Relaxed structures from a DFT study of interstitial Mn in Pb2ZrTiO6 (R3m)

They can include metastable forms and reference structures, such as a clean host or a free molecule. Learned potentials proposed many of the starting structures, and made any amorphous part.

A periodic cell (MnO36Pb12Ti6Zr6, charge -1), relaxed in r2SCAN with forces of up to 0.12 eV/Å left:
61
Lattice="5.7339 -6.621 -4.7477 -2.867 8.2762 -4.7477 5.7339 6.621 4.7477" pbc="T T T"
O 1.609 2.545 -7.578
O 4.356 2.314 -7.446
Ti 2.791 1.686 -6.19
O 7.185 5.691 -5.281
O 1.515 5.802 -5.289
O 5.782 -1.758 -5.153
O 4.26 0.628 -5.242
O 3.022 3.291 -5.164
O 4.386 5.801 -5.165
Pb 2.9 -1.474 -4.841
Pb 5.693 3.388 -4.752
Pb 2.709 8.188 -4.783
Mn 1.536 2.423 -4.086
Zr 5.791 -0.017 -3.863
Zr 2.802 4.913 -3.878
Zr 8.578 5.022 -3.856
O 4.265 -0.889 -2.787
O 7.304 -0.883 -2.778
O 5.653 1.751 -2.845
O 1.38 4.002 -2.753
O 7.154 3.99 -2.811
O 4.451 4.213 -2.751
O 2.894 6.699 -2.841
O 8.589 6.693 -2.796
O 1.585 9.078 -2.822
O 4.34 8.974 -2.731
Pb 5.496 -3.271 -2.55
Pb 8.67 1.96 -2.539
Pb 5.448 6.609 -2.517
Pb -0.236 6.721 -2.476
Pb 3.191 1.51 -2.366
Ti 2.811 -1.644 -1.485
Ti 0.046 3.32 -1.522
Ti 2.773 8.245 -1.487
Ti 8.55 -1.651 -1.445
Ti 5.756 3.36 -1.437
Pb 5.361 10.096 -0.647
O 7.201 2.433 -0.544
O 10.073 2.377 -0.518
O 5.857 4.939 -0.465
O 4.225 7.301 -0.501
O 1.382 7.41 -0.537
O 7.16 7.385 -0.455
O 2.983 -0.111 -0.373
O 8.76 -0.095 -0.411
O 1.408 2.398 -0.417
O 4.396 2.577 -0.368
O 2.853 9.794 -0.415
O 4.384 12.378 -0.426
Pb 11.334 0.133 -0.076
Pb 2.875 4.953 -0.011
Zr 8.552 1.643 0.802
Zr 2.791 1.643 0.91
Zr 5.734 6.646 0.891
O 4.312 5.607 1.942
O 8.733 3.325 2.003
O 2.937 3.361 1.973
O 7.289 5.715 1.983
O 5.782 8.349 1.961
O 4.29 10.677 2.039
Pb 5.456 3.391 2.17

A periodic cell (MnO36Pb12Ti6Zr6, charge +4, atomic moments summing to 2.9 μB), relaxed in r2SCAN with forces of up to 0.13 eV/Å left:
61
Lattice="5.7339 -6.621 -4.7477 -2.867 8.2762 -4.7477 5.7339 6.621 4.7477" pbc="T T T"
O 1.638 2.505 -7.623
O 3.033 0.126 -7.546
O 4.28 2.539 -7.546
Ti 2.842 1.592 -6.187
O 5.778 -1.636 -5.274
O 2.966 3.331 -5.278
O 4.238 5.898 -5.278
O 7.193 5.916 -5.295
O 4.362 0.946 -5.241
O 1.292 5.769 -5.153
Pb 5.571 3.155 -4.926
Zr 5.605 -0.058 -3.874
Zr 2.777 4.915 -3.882
Zr 8.543 4.93 -3.877
O 7.268 -0.762 -2.864
O 4.497 4.207 -2.921
O -1.203 4.275 -2.922
O 5.81 1.771 -2.823
O 2.961 6.723 -2.822
O 4.269 9.119 -2.847
O 1.628 9.21 -2.814
O 4.14 -0.839 -2.737
O 7.239 4.091 -2.65
Pb 8.362 1.542 -2.636
O 1.554 4.029 -2.595
Pb 5.545 6.457 -2.61
Pb 5.837 -3.458 -2.51
Pb 2.642 1.638 -2.474
Pb -0.168 6.529 -2.542
Ti 8.459 -1.66 -1.587
Ti -0.096 3.297 -1.594
Ti 5.641 3.322 -1.568
Ti 2.949 -1.665 -1.517
Ti 2.786 8.199 -1.483
O 8.419 0.058 -0.581
O 4.167 2.617 -0.603
O 9.899 2.627 -0.607
O 5.728 5.038 -0.599
O 4.14 12.539 -0.588
O 2.752 -0.003 -0.455
O 1.457 7.502 -0.469
O 4.292 7.509 -0.541
O 7.23 7.481 -0.452
O 3.015 9.938 -0.514
O 1.243 2.368 -0.445
O 6.979 2.582 -0.316
Pb 8.375 4.74 -0.254
Pb 2.604 4.885 -0.281
Pb 5.883 -0.138 -0.162
Pb 5.532 9.883 -0.222
Pb 0.282 0.265 0.164
Zr 5.664 6.684 0.719
Zr 8.721 1.602 0.773
Zr 2.985 1.703 0.846
O 5.73 8.446 1.842
Pb 6.037 2.747 1.896
O 8.477 3.379 1.938
O 2.711 3.459 1.898
O 7.009 5.749 2.059
O 4.333 5.761 2.061
Mn 5.658 5.021 3.127

A periodic cell (MnO36Pb12Ti6Zr6, charge +7, atomic moments summing to 3.8 μB), relaxed in r2SCAN with forces of up to 0.14 eV/Å left:
61
Lattice="5.7339 -6.621 -4.7477 -2.867 8.2762 -4.7477 5.7339 6.621 4.7477" pbc="T T T"
O 4.175 2.492 -7.565
Pb 2.548 4.528 -7.133
Ti 2.937 1.504 -6.284
O 4.406 0.855 -5.342
O 2.659 3.279 -5.336
O 1.518 5.92 -5.317
O 7.229 5.865 -5.345
O 4.488 5.627 -5.094
O 5.765 -1.847 -5.035
Pb 2.932 -1.663 -4.863
Pb 5.741 3.429 -4.915
Mn 7.158 -2.528 -3.963
Zr 5.72 0.138 -3.889
Zr 2.855 4.904 -3.879
Zr 8.611 4.932 -3.886
O 3.256 -3.163 -2.885
O 4.019 3.46 -2.864
O 1.199 4.284 -2.854
O 6.855 4.282 -2.891
O 8.635 6.703 -2.881
O 7.026 -1.11 -2.784
O 3.938 -0.252 -2.789
O 1.48 8.761 -2.814
O 7.211 9.085 -2.85
O 4.189 9.18 -2.806
O 0.736 1.664 -2.705
O 6.103 1.698 -2.724
Pb 8.657 1.564 -2.64
O 3.172 6.449 -2.554
Pb 5.883 6.647 -2.591
Pb 0.171 6.622 -2.507
Pb 2.95 1.659 -2.221
Ti -0.032 3.276 -1.613
Ti 2.821 -1.688 -1.505
Ti 5.814 3.249 -1.538
Ti 2.965 8.436 -1.545
Ti 8.608 -1.675 -1.44
O 2.575 0.026 -0.568
O 8.382 0.004 -0.576
O 4.412 2.135 -0.581
O 10.17 2.275 -0.643
O 5.371 4.986 -0.65
O 4.4 12.254 -0.558
Pb 3.237 5.575 -0.458
O 7.286 7.244 -0.549
O 1.577 7.26 -0.485
O 2.704 9.912 -0.5
O 1.585 2.685 -0.421
O 7.201 2.792 -0.422
O 4.35 7.598 -0.369
Pb 5.763 -0.05 -0.266
Pb 5.776 9.953 -0.167
Zr 8.584 1.633 0.761
Zr 2.932 1.518 0.949
Zr 5.879 6.634 0.886
O 2.809 3.414 1.844
O 7.145 5.37 1.82
O 4.159 5.898 1.865
O 4.309 10.488 1.935
Pb 5.717 3.436 2.177
Pb 5.758 6.632 4.627

A periodic cell (MnO78Pb26Ti13Zr13, charge +7, atomic moments summing to 3.8 μB), relaxed in r2SCAN:
131
Lattice="11.4679 -3.3105 4.7477 8.6009 1.6552 -9.4954 2.867 8.2762 9.4954" pbc="T T T"
O 9.944 2.553 -7.647
Ti 8.569 1.661 -6.25
O 7.223 0.786 -5.279
O 10.098 0.995 -5.285
O 8.511 3.339 -5.322
O 12.924 0.93 -5.243
O 15.766 0.925 -5.244
Pb 11.396 3.285 -4.772
Zr 17.246 -0.054 -3.879
Zr 8.564 4.947 -3.857
Zr 11.475 0.04 -3.85
O 12.94 -0.964 -2.917
O 15.63 -0.837 -2.921
Pb 14.433 1.375 -2.934
O 5.899 1.737 -2.855
O 6.956 4.175 -2.904
O 18.704 -0.973 -2.846
O 17.063 1.724 -2.756
O 11.55 1.766 -2.75
O 10.038 4.037 -2.833
O 12.711 4.235 -2.803
Pb 8.64 1.523 -2.439
Pb 11.412 6.492 -2.424
Ti 5.889 3.278 -1.55
Ti 11.408 3.296 -1.464
Ti 17.172 3.291 -1.476
O 14.263 0.118 -0.851
O 4.207 2.704 -0.707
O 11.299 5.037 -0.566
O 2.832 -0.009 -0.536
O 8.649 0.016 -0.506
O 7.161 2.486 -0.512
O 10.015 2.515 -0.501
O 18.669 2.608 -0.545
O 12.922 7.364 -0.516
O 15.747 -2.321 -0.443
O 10.053 7.565 -0.448
O 15.798 2.741 -0.275
O 12.868 2.804 -0.306
Pb 11.4 -0.26 -0.153
Pb 14.249 4.973 -0.247
Pb 17.257 -0.205 -0.148
Pb 8.615 4.901 -0.051
Pb 11.433 9.779 -0.056
Pb 5.745 -0.102 -0.046
Zr 14.298 1.555 0.429
Zr 2.851 1.695 0.785
Zr 8.627 1.619 0.916
Zr 17.069 6.553 0.925
Zr 11.491 6.533 0.954
O 15.718 0.533 1.657
Pb 14.279 -2.278 1.812
O 12.974 0.651 1.777
O 15.573 5.502 1.819
O 11.342 -1.553 1.937
O 7.061 0.808 1.897
O 4.359 0.897 1.869
O 8.573 3.43 1.893
O 12.936 5.373 1.879
O 9.868 5.847 1.915
O 18.639 5.784 1.942
O 11.659 8.338 1.928
O 10.203 0.936 2.034
O 20.011 3.397 1.971
O 7.166 5.759 1.961
Pb 8.44 -1.902 2.208
Pb 8.562 8.073 2.222
Pb 5.804 3.208 2.283
Pb 11.429 3.213 2.316
Pb 17.228 3.229 2.284
Pb 14.245 8.544 2.278
Mn 14.407 0.178 2.896
Ti 11.364 -0.055 3.208
Ti 5.736 -0.005 3.221
O 14.618 1.958 3.224
Ti 8.547 4.956 3.246
Ti 20.081 4.911 3.296
Ti 14.329 5.134 3.345
O 13.098 -0.587 4.02
O 4.331 4.192 4.142
O 14.233 6.747 4.119
O 5.77 1.689 4.204
O 17.332 1.677 4.157
O 7.149 4.16 4.23
O 10.043 4.162 4.15
O 15.808 4.325 4.23
O 8.532 6.63 4.209
O 20.036 6.676 4.173
O 11.698 1.698 4.294
O 18.634 4.225 4.298
O 10.149 -0.751 4.366
O 13.048 4.112 4.389
Pb 5.753 6.39 4.589
Pb 17.262 6.466 4.633
Pb 8.462 1.575 4.707
Pb 11.47 6.682 4.755
Pb 13.887 2.013 5.126
Zr 17.163 3.24 5.561
Zr 8.643 8.244 5.618
Zr 5.679 3.261 5.655
Zr 11.239 3.399 5.651
O 14.142 0.268 6.505
O 15.49 2.555 6.539
O 9.831 2.444 6.629
O 5.746 5.09 6.628
O 7.029 7.481 6.629
O 12.789 7.471 6.628
O 7.188 2.47 6.72
O 17.257 5.019 6.716
O 11.416 5.115 6.699
O 10.111 7.421 6.71
O 4.355 7.467 6.689
O 12.796 2.595 6.865
Pb 11.467 -0.034 7.041
Pb 14.204 4.965 7.035
Pb 8.458 4.901 7.064
Ti 17.191 6.505 7.901
Ti 5.685 6.571 8.047
Ti 11.375 6.596 8.049
Ti 14.3 1.656 8.123
O 8.677 3.395 8.914
O 7.163 5.808 8.939
O 12.935 5.86 8.947
O 12.934 0.789 9.021
O 14.385 3.32 8.993
O 10.024 5.876 9.077
O 15.801 5.932 9.089
Pb 11.25 3.234 9.431
Zr 14.212 4.89 10.389
O 12.718 4.129 11.426
O 8.543 6.717 11.419

A periodic cell (MnO78Pb26Ti13Zr13, charge +7, atomic moments summing to 3.8 μB), relaxed in r2SCAN with forces of up to 0.13 eV/Å left:
131
Lattice="11.4679 -3.3105 4.7477 8.6009 1.6552 -9.4954 2.867 8.2762 9.4954" pbc="T T T"
O 9.93 2.46 -7.582
Ti 8.639 1.547 -6.251
O 12.973 0.68 -5.271
O 10.09 0.935 -5.272
O 8.446 3.308 -5.295
O 7.263 0.657 -5.243
Pb 11.48 3.374 -4.809
Zr 17.137 -0.001 -3.907
Zr 11.456 0.002 -3.84
Zr 8.621 4.97 -3.844
O 11.658 1.757 -2.851
O 17.543 1.823 -2.9
O 6.971 4.232 -2.862
O 12.861 -1.05 -2.826
O 18.703 -0.831 -2.825
O 15.593 -0.745 -2.85
O 5.92 1.674 -2.822
O 10.045 3.95 -2.837
O 12.789 4.287 -2.814
Pb 8.651 1.671 -2.476
Pb 14.228 1.67 -2.52
Pb 11.41 6.609 -2.505
Ti 14.332 -1.666 -1.479
Ti 5.737 3.238 -1.51
Ti 11.458 3.308 -1.485
Ti 17.075 3.315 -1.495
O 8.331 -0.038 -0.595
O 4.367 2.307 -0.564
O 10.119 2.293 -0.579
O 18.713 2.626 -0.647
O 16.918 4.988 -0.558
O 13.077 7.193 -0.597
O 10.117 7.547 -0.576
O 2.676 -0.059 -0.53
O 14.151 -0.041 -0.539
O 15.864 2.354 -0.518
O 7.198 2.635 -0.513
O 12.969 2.595 -0.537
O 11.302 4.907 -0.496
Pb 5.806 -0.021 -0.087
Pb 11.534 0 -0.126
Pb 8.657 4.938 -0.095
Pb 14.274 5.03 -0.147
Pb 17.176 -0.052 -0.018
Zr 14.302 1.621 0.848
Zr 11.455 6.645 0.836
Zr 2.912 1.571 0.863
Zr 8.599 1.629 0.854
Zr 17.191 6.61 0.963
O 2.732 3.435 1.802
O 8.78 3.386 1.823
O 7.144 5.516 1.847
O 9.863 5.881 1.842
O 15.723 0.532 1.866
O 10.038 0.614 1.918
O 12.735 0.843 1.897
O 7.014 0.936 1.925
O 20.125 3.397 1.916
O 12.863 5.528 1.882
O 18.646 5.646 1.935
O 15.55 5.862 1.908
O 11.544 8.361 1.921
O 11.672 -1.65 1.977
O 4.297 0.651 1.959
O 14.498 3.234 2.088
Pb 14.422 -1.602 2.211
Pb 5.847 3.311 2.233
Pb 17.387 3.292 2.224
Pb 11.504 3.427 2.184
Pb 8.559 -1.74 2.266
Pb 8.606 8.244 2.291
Pb 14.404 8.406 2.303
Ti 11.36 -0.104 3.101
Ti 8.604 4.952 3.194
Ti 14.293 5.094 3.208
Ti 5.739 0.014 3.27
Ti 20.071 4.965 3.267
O 10.082 -1.011 4.144
O 16.917 1.68 4.114
O 7.276 3.909 4.102
O 10.137 4.262 4.092
O 8.373 6.609 4.106
O 7.241 -0.679 4.229
O 5.614 1.626 4.238
Pb 14.669 2.161 4.172
O 12.941 4.039 4.198
O 18.686 4.014 4.204
O 4.361 4.243 4.203
O 14.127 6.627 4.226
O 19.948 6.603 4.241
O 12.885 -0.672 4.349
O 15.721 4.212 4.272
O 11.428 1.504 4.45
Pb 8.557 1.68 4.611
Pb 5.78 6.659 4.606
Pb 11.487 6.669 4.635
Pb 11.425 -3.236 4.687
Pb 17.193 6.625 4.732
Mn 12.794 0.789 5.51
Zr 5.772 3.27 5.591
Zr 17.235 3.308 5.649
Zr 11.409 3.478 5.581
Zr 8.555 8.223 5.611
O 7.125 2.094 6.599
O 12.734 2.245 6.645
O 15.559 2.562 6.617
O 9.608 3.148 6.617
O 6.447 4.959 6.633
O 9.712 6.81 6.616
O 4.303 7.032 6.605
O 6.892 7.634 6.601
O 12.591 7.625 6.633
O 17.364 5.027 6.68
O 11.806 5.085 6.669
Pb 14.438 4.886 6.975
Pb 11.108 -0.326 7.206
Pb 8.594 4.992 7.271
Ti 14.35 1.644 8.029
Ti 11.55 6.563 8.021
Ti 5.729 6.67 7.973
O 14.136 3.303 8.904
O 10.116 5.524 8.917
O 7.347 5.982 8.897
O 13.013 0.715 9.023
O 15.871 5.623 8.99
O 18.705 5.91 8.966
O 12.952 5.96 9.039
Pb 11.5 3.284 9.399
Zr 14.363 4.9 10.383
O 12.757 4.174 11.388
O 8.751 6.717 11.408

A periodic cell (MnO36Pb12Ti6Zr6, charge +4, atomic moments summing to 2.9 μB), relaxed in r2SCAN with forces of up to 0.17 eV/Å left:
61
Lattice="5.7339 -6.621 -4.7477 -2.867 8.2762 -4.7477 5.7339 6.621 4.7477" pbc="T T T"
O 4.098 2.584 -7.631
O 3.019 0.089 -7.521
Ti 2.814 1.651 -6.259
O 4.455 0.992 -5.31
O 2.985 3.341 -5.271
O 5.728 -1.646 -5.218
O 1.352 5.837 -5.208
O 4.306 5.819 -5.182
O 7.152 5.852 -5.19
O 1.673 0.801 -4.992
Pb 5.558 3.177 -4.907
Zr 2.779 5.027 -4.004
Zr 5.58 0.002 -3.86
Zr 8.533 4.919 -3.844
O 7.127 -0.827 -2.757
O 4.009 -0.722 -2.828
Pb 2.554 1.064 -2.813
O 5.786 1.783 -2.823
O 3.002 6.762 -2.847
O 4.137 9.19 -2.828
O 4.211 4.092 -2.673
O 7.04 4.156 -2.741
Pb 5.927 -3.454 -2.569
O 1.532 4.087 -2.64
O 1.423 9.044 -2.643
O 7.11 8.958 -2.605
Pb 8.404 1.515 -2.469
Pb -0.174 6.487 -2.466
Pb 5.55 6.528 -2.514
Pb 3.003 11.425 -2.478
Mn 2.88 3.347 -1.596
Ti -0.141 3.276 -1.5
Ti 5.816 3.295 -1.507
Ti 2.809 8.251 -1.517
Ti 2.815 -1.752 -1.436
Ti 8.625 -1.724 -1.393
O 4.434 7.548 -0.571
O 2.677 -0.016 -0.476
O 8.436 0.002 -0.469
O 7.133 2.512 -0.469
O 1.53 2.607 -0.543
O 4.204 2.576 -0.527
O 5.792 4.975 -0.493
O 2.967 9.913 -0.465
O 4.239 12.423 -0.486
O 10.084 2.478 -0.409
O 1.636 7.336 -0.352
Pb 0.155 -0.147 -0.125
Pb 5.9 -0.022 -0.087
Pb 8.42 4.819 -0.131
Pb 5.541 9.753 -0.14
Pb 2.583 5.217 0.213
Zr 2.894 1.585 0.911
Zr 8.661 1.6 0.938
Zr 5.583 6.552 0.85
O 8.457 3.426 1.939
O 4.033 5.831 1.918
O 5.77 8.363 1.944
O 2.7 3.416 1.975
O 7.116 5.799 2.011
O 4.443 10.767 1.965

A periodic cell (MnO36Pb12Ti6Zr6, charge +1, atomic moments summing to 2 μB), relaxed in r2SCAN with forces of up to 0.13 eV/Å left:
61
Lattice="5.7339 -6.621 -4.7477 -2.867 8.2762 -4.7477 5.7339 6.621 4.7477" pbc="T T T"
O 4.255 2.34 -7.666
Ti 2.999 1.601 -6.289
O 5.749 -1.674 -5.386
O 2.99 3.292 -5.355
Pb 0.534 3.531 -5.423
O 4.309 0.787 -5.281
O 4.313 5.808 -5.304
O 7.135 5.704 -5.237
O 1.44 5.825 -5.243
Pb 2.986 -1.759 -4.873
Pb 5.84 3.273 -4.806
Pb 2.946 8.223 -4.781
Zr 5.723 -0.065 -3.945
Zr 2.962 4.953 -3.88
Zr 8.654 4.98 -3.893
O 4.244 -1.024 -2.91
O 7.265 -0.896 -2.875
O 1.462 3.976 -2.87
O 4.42 3.997 -2.88
O 1.528 9.002 -2.889
O 5.735 1.659 -2.838
O 7.128 4.024 -2.827
O 2.83 6.638 -2.811
O 8.533 6.674 -2.808
O 4.295 8.945 -2.834
O 7.231 9.003 -2.824
Pb 5.999 -3.246 -2.539
Pb 2.959 1.825 -2.507
Pb 0.246 6.622 -2.53
Pb 5.966 6.749 -2.535
Pb 8.175 1.409 -2.4
Ti 0.036 3.276 -1.553
Ti 8.716 -1.727 -1.497
Ti 2.938 -1.597 -1.522
Ti 5.758 3.366 -1.508
Ti 2.92 8.259 -1.547
O 2.905 0.01 -0.599
O 1.383 2.377 -0.575
O 4.248 2.556 -0.571
O 5.75 4.956 -0.563
O 8.643 -0.088 -0.504
O 10.042 2.57 -0.477
O 1.426 7.452 -0.546
O 7.198 7.479 -0.545
O 2.944 9.909 -0.453
O 4.291 12.494 -0.533
O 7.087 2.464 -0.44
O 4.293 7.413 -0.4
Pb 0.154 0.035 -0.126
Pb 2.975 4.985 -0.054
Mn 4.258 9.027 0.669
Zr 2.945 1.641 0.837
Zr 8.681 1.634 0.799
Zr 5.834 6.586 0.842
O 4.398 10.581 1.832
O 2.751 3.349 1.912
O 4.301 5.585 1.891
O 7.268 5.65 1.886
O 5.592 8.313 1.902
O 8.511 3.296 1.98
Pb 5.984 3.414 2.219

A periodic cell (MnO78Pb26Ti13Zr13, charge +1, atomic moments summing to 2 μB), relaxed in r2SCAN:
131
Lattice="11.4679 -3.3105 4.7477 8.6009 1.6552 -9.4954 2.867 8.2762 9.4954" pbc="T T T"
O 9.948 2.447 -7.606
Ti 8.618 1.631 -6.26
O 7.159 0.848 -5.337
O 10.041 0.831 -5.305
O 12.897 0.861 -5.323
O 15.777 0.855 -5.32
O 8.544 3.318 -5.328
Pb 11.541 3.281 -4.797
Zr 11.474 0.003 -3.862
Zr 17.218 0.006 -3.879
Zr 8.685 4.965 -3.885
O 13.009 -0.87 -2.894
O 15.7 -0.877 -2.884
O 18.729 -0.884 -2.882
O 11.533 1.744 -2.865
O 5.746 1.786 -2.919
O 17.211 1.763 -2.882
O 10.112 4.024 -2.871
O 7.086 4.121 -2.907
O 12.81 4.11 -2.88
Pb 14.346 1.678 -2.497
Pb 11.531 6.675 -2.451
Pb 8.568 1.733 -2.439
Ti 5.698 3.337 -1.567
Ti 17.197 3.326 -1.563
Ti 14.338 -1.647 -1.529
Ti 11.473 3.345 -1.506
O 2.848 0.009 -0.562
O 14.338 -0.005 -0.586
O 4.316 2.431 -0.57
O 7.198 2.452 -0.588
O 10.067 2.466 -0.563
O 12.908 2.522 -0.566
O 15.774 2.49 -0.585
O 18.607 2.49 -0.556
O 11.425 4.992 -0.597
O 17.165 4.966 -0.57
O 12.932 7.425 -0.573
O 8.648 -0.008 -0.547
O 10.092 7.506 -0.544
Pb 17.354 0.028 -0.112
Pb 11.425 0.07 -0.063
Pb 5.764 0.156 -0.073
Pb 8.597 5.052 -0.063
Pb 14.473 5.105 -0.121
Zr 14.291 1.652 0.761
Zr 2.876 1.643 0.89
Zr 8.593 1.71 0.858
Zr 11.5 6.616 0.87
Pb 17.688 3.646 1.693
O 12.81 0.794 1.841
O 13.018 5.663 1.841
O 15.72 5.751 1.827
O 11.46 -1.528 1.874
O 4.382 0.778 1.875
O 7.068 0.83 1.873
O 10.116 0.806 1.878
O 15.8 0.847 1.95
O 2.844 3.389 1.94
O 8.59 3.445 1.869
O 20.124 3.407 1.904
O 7.268 5.797 1.875
O 9.97 5.752 1.867
O 18.765 5.833 1.88
O 11.519 8.366 1.887
O 14.459 3.301 2.01
Pb 8.593 -1.649 2.291
Pb 14.312 -1.62 2.323
Pb 5.757 3.361 2.293
Pb 11.437 3.353 2.301
Pb 8.561 8.273 2.28
Pb 14.39 8.314 2.316
Mn 15.811 2.413 3.097
Ti 5.752 0.028 3.246
Ti 11.415 0.009 3.201
Ti 8.596 4.992 3.226
Ti 14.307 4.989 3.215
Ti 20.124 5.001 3.272
O 15.759 4.058 4.147
O 10.029 -0.796 4.169
O 12.91 -0.786 4.167
O 5.714 1.681 4.172
O 11.467 1.671 4.176
O 17.203 1.675 4.24
O 10.026 4.141 4.152
O 4.301 4.154 4.202
O 7.153 4.166 4.163
O 12.884 4.178 4.18
O 18.701 4.19 4.188
O 8.627 6.629 4.184
O 14.391 6.615 4.157
O 20.127 6.669 4.165
Pb 8.6 1.66 4.681
Pb 5.774 6.643 4.695
Pb 17.226 6.626 4.691
Pb 11.441 6.655 4.71
Pb 13.934 1.478 4.784
Zr 5.74 3.338 5.62
Zr 17.174 3.313 5.591
Zr 11.431 3.359 5.625
Zr 8.598 8.31 5.606
O 7.226 2.411 6.612
O 9.905 2.467 6.599
O 5.722 5.08 6.628
O 11.384 5.092 6.613
O 17.19 5.087 6.584
O 4.409 7.428 6.633
O 7.107 7.397 6.636
O 12.843 7.355 6.628
O 10.135 7.453 6.619
O 12.911 2.493 6.719
O 15.68 2.477 6.701
Pb 8.658 5.035 7.033
Pb 14.381 4.956 7.037
Pb 11.489 -0.015 7.084
Ti 14.385 1.67 7.999
Ti 5.749 6.653 7.983
Ti 11.483 6.67 7.982
O 12.897 0.831 8.935
O 12.866 5.733 8.92
O 7.144 5.769 8.927
O 10.012 5.828 8.889
O 15.761 5.782 8.893
O 18.62 5.755 8.898
O 14.295 3.31 8.974
Pb 11.704 3.413 9.34
Zr 8.637 5.078 10.346
Zr 14.378 5.005 10.371
O 12.859 4.099 11.36
O 8.607 6.761 11.39
Pb 14.335 4.958 14.211

A periodic cell (MnO78Pb26Ti13Zr13, charge +1, atomic moments summing to 2 μB), relaxed in r2SCAN:
131
Lattice="11.4679 -3.3105 4.7477 8.6009 1.6552 -9.4954 2.867 8.2762 9.4954" pbc="T T T"
O 10.003 2.414 -7.624
Ti 8.642 1.665 -6.258
O 10.05 0.844 -5.304
O 7.166 0.879 -5.337
O 12.915 0.909 -5.318
O 15.799 0.9 -5.301
O 8.63 3.332 -5.331
Pb 11.54 3.342 -4.782
Zr 17.258 0.036 -3.85
Zr 11.461 0.058 -3.874
Zr 8.652 4.954 -3.885
O 12.967 -0.971 -2.934
O 15.75 -0.908 -2.899
O 18.778 -0.831 -2.872
O 5.754 1.757 -2.878
O 17.199 1.773 -2.855
O 7.102 4.1 -2.892
O 10.147 4.096 -2.861
O 12.85 4.118 -2.87
O 11.524 1.774 -2.837
Pb 14.409 1.685 -2.458
Pb 8.61 1.713 -2.437
Pb 11.589 6.591 -2.449
Ti 14.327 -1.653 -1.549
Ti 5.758 3.339 -1.516
Ti 11.511 3.317 -1.491
Ti 17.24 3.321 -1.502
O 2.918 0.015 -0.565
O 8.561 0.045 -0.569
O 14.325 0.021 -0.646
O 4.332 2.499 -0.567
O 7.187 2.497 -0.585
O 10.049 2.516 -0.559
O 12.931 2.499 -0.56
O 15.779 2.502 -0.573
O 18.648 2.492 -0.558
O 11.518 4.98 -0.566
O 17.243 4.982 -0.589
O 10.069 7.413 -0.571
O 12.915 7.479 -0.571
Pb 11.543 -0.018 -0.07
Pb 17.247 0.02 -0.052
Pb 5.78 0.058 -0.062
Pb 14.357 4.947 -0.04
Pb 8.7 4.979 -0.04
Zr 2.897 1.691 0.862
Zr 8.636 1.699 0.876
Zr 14.372 1.657 0.864
Zr 11.52 6.651 0.886
O 12.833 0.726 1.83
O 11.403 -1.578 1.907
O 10.109 0.744 1.873
O 15.866 0.744 1.86
O 4.389 0.78 1.878
O 7.082 0.797 1.851
O 2.819 3.423 1.876
O 8.58 3.426 1.887
O 14.313 3.38 1.889
O 20.039 3.412 1.869
O 10.012 5.708 1.87
O 15.736 5.719 1.889
O 7.311 5.784 1.887
O 13.013 5.759 1.872
O 18.715 5.754 1.873
O 11.442 8.4 1.879
Pb 8.893 -1.544 2.201
Pb 14.409 -1.634 2.292
Pb 5.824 3.411 2.292
Pb 11.569 3.388 2.286
Pb 17.38 3.367 2.276
Pb 8.652 8.395 2.274
Pb 14.471 8.43 2.285
Ti 11.53 0.029 3.244
Ti 5.777 0.097 3.232
Ti 8.648 5.012 3.242
Ti 14.347 4.975 3.2
Ti 20.191 4.95 3.227
Pb 17.721 6.897 4.064
O 10.072 -0.779 4.189
O 12.931 -0.834 4.162
O 5.786 1.707 4.174
O 11.532 1.672 4.159
O 17.242 1.677 4.16
O 4.303 4.093 4.184
O 10.043 4.14 4.188
O 7.168 4.206 4.172
O 12.891 4.17 4.181
O 18.673 4.177 4.163
O 8.665 6.643 4.17
O 20.175 6.623 4.176
O 15.794 4.162 4.293
O 14.406 6.65 4.269
Pb 11.526 -3.281 4.703
Pb 8.608 1.658 4.696
Pb 14.382 1.705 4.726
Pb 11.494 6.637 4.721
Pb 5.79 6.669 4.688
Mn 15.719 5.766 5.379
Zr 5.78 3.345 5.626
Zr 11.444 3.298 5.582
Zr 17.267 3.293 5.605
Zr 8.623 8.299 5.593
O 7.282 2.449 6.615
O 9.975 2.411 6.62
O 15.761 2.357 6.634
O 13.026 2.493 6.619
O 5.711 5.095 6.616
O 11.482 5.062 6.632
O 17.073 5.074 6.592
O 4.42 7.437 6.647
O 7.11 7.401 6.603
O 10.129 7.406 6.6
O 12.816 7.437 6.648
Pb 8.629 5.01 7.022
Pb 11.52 0.009 7.058
Pb 13.944 4.786 7.153
Ti 14.385 1.624 8.005
Ti 5.754 6.649 7.993
Ti 11.449 6.692 8.005
O 12.907 0.837 8.917
O 7.164 5.78 8.911
O 18.623 5.758 8.877
O 9.993 5.85 8.895
O 14.372 3.258 8.996
O 12.819 5.841 9.033
O 15.78 5.864 8.991
Pb 11.487 3.311 9.473
Zr 8.606 4.987 10.305
Zr 14.405 4.963 10.365
O 12.846 4.066 11.364
O 8.555 6.707 11.403
